Formula; Space group; System; Method; Remark; Result; experiment
Ru2CoNiAl4; P4/mmm; -; OFR2; -; density of states within about 0.2 eV of the Fermi level 0.495 states/eV per atom; -
C3H3IO2; Cmce; at 0.5 GPa; r²SCAN+D3(BJ); -; mean electron effective mass 1.87 m_e; -
UAgSb2; P4/nmm; -; HSE06 hybrid DFT; -; volume 25.2 Å³/atom; -
VMnIrRh; Pmmm; +4.5% biaxial strain in the (001) plane; DFT (PBEsol); doubtful; "longest distance from Mn to its first shell of neighbours 2.731 Å; strain normal to the (001) plane -4.517 %"; -
Al2SeS; P2/m; -; PET-MAD-S 1.6 (machine-learned potential); -; "shear modulus (Hill average) 18.83 GPa; Young's modulus (Hill average) 48.02 GPa; Poisson's ratio (Hill average) 0.275; longitudinal speed of sound in a polycrystal 4.670 km/s; transverse speed of sound in a polycrystal 2.602 km/s; elastic Debye temperature 296.5 K"; -
V2RhPd; P4/mmm; -; r2SCAN meta-GGA; -; formation energy -0.31 eV/atom; -
TaWS3Se; P3m1; -; r²SCAN+D3(BJ); -; "density 7.735 g/cm³; mean distance to the nearest neighbour 2.455 Å; lattice constant a 3.277 Å; lattice constant c 24.92 Å; mean distance from the Ta site to its 6 nearest neighbours 2.455 Å"; -
YCoAlGa; Cmc21; -; HSE06 hybrid DFT; -; lowest optical phonon at the zone centre (negative if imaginary) 110.5 cm⁻¹; -
Pd6Cu; C2/m; -; r2SCAN meta-GGA; -; volume 14.5 Å³/atom; -
RbCo2Se2; I4/mmm; on the lattice of CsCo2Se2; HSE06 hybrid DFT; -; "density of states within about 0.2 eV of the Fermi level 0.216 states/eV per atom; spin polarisation near the Fermi level -62.92 %; largest spin moment on one atom 2.291 μB"; unstrained RbCo2Se2 (I4/mmm): ordered moment 0.59 μB (single crystal, for Co, SQUID-VSM magnetisation)
Sr2Cu2SnSe5; C2/m; -; DFT (PBEsol); -; density of states within about 0.2 eV of the Fermi level 0.289 states/eV per atom; -
Co6Al; R-3; at 6 GPa; PBEsol+DMFT; -; "largest lasting moment of a d shell in the paramagnet 0.985 μB; largest instantaneous moment of a d shell 1.640 μB; mass enhancement of the quasiparticles 3.130"; -